Computed values

AuSc23Se24S24 (P1) | r²SCAN | magnetic moment 0.00 μB/atom
Sm2O3 (Ia-3) | r²SCAN | volume 16.3 Å³/atom [observed: volume = 16.25 Å³/atom (diffraction)]
LaRuIrSi2 (I-4m2), (001)-oriented surface | r²SCAN | surface energy 1.42 J/m2
Sc3Zr7C9 (P1) | r²SCAN | density 5.59 g/cm³ | energy above competing phases 34 meV/atom | cohesive energy 7.21 eV/atom | states at Fermi level 0.10 per eV per atom
LiCa3CuO6 (R-3c), (11-20)-oriented surface, on: anion | r²SCAN | adsorption energy of H on an anion -2.31 eV
Bi2S3 (C2/m), (20-1) surface | r2SCAN+rVV10 | surface energy 0.27 J/m2
NaNbO2 (P63/mmc) | r²SCAN | formation energy -2.49 eV/atom
In3AsS3 (R-3m) | r2SCAN+rVV10 | magnetic moment 0.00 μB/atom